compound	space group	system	experiment	method	result
LiCuSc2S4	I-42m	-	-	HSE12	calculated lowest direct bandgap 3.288 eV; arithmetic mean of the Voigt and Reuss shear moduli 14.88 GPa; E<sub>Hill</sub> 40.81 GPa; c<sub>11</sub> 69.82 GPa; c<sub>12</sub> 52.44 GPa; c<sub>13</sub> 45.14 GPa
Mg<sub>2</sub>STe	P3m1, #156	-3% [0001] uniaxial strain, lateral dimensions fixed	-	WC	calculated lowest direct bandgap 1.609 eV
zinc-blende AlN	-	uniaxial strain ε = +0.75% along [111]	AlN (F-43m): smallest direct gap = 5.93 eV (film, spectroscopic ellipsometry)	HSE06	calculated lowest direct bandgap 5.491 eV
BaMg<sub>2</sub>SeS<sub>2</sub>	Immm, #71	uniaxial strain ε = +3% along [001]	-	TASK	calculated lowest direct bandgap 3.293 eV
Zn<sub>3</sub>SeTe<sub>2</sub>	P3m1, #156	-	-	OFR2	calculated lowest direct bandgap 0.875 eV
Na<sub>2</sub>PbI<sub>4</sub>	Cmmm, #65	(001) biaxial strain, ε = -2.4%	-	LDA	calculated lowest direct bandgap 2.762 eV
PtSe<sub>2</sub>I<sub>6</sub>	P-1, #2	-	-	vdW-DF3-opt2	calculated lowest direct bandgap 0.376 eV
Na2AgAsSe4	I-4	-	-	r²SCAN	calculated lowest direct bandgap 1.036 eV